First-principles data

Crystal	Functional	Unit-cell edge length a [angstrom]	c-axis lattice parameter [angstrom]	observed
1:2 ordered perovskite Ba3MgTa2O9	DFT-PBEsol	5.754	7.071	a = 5.774, c = 7.094 Å (diffraction)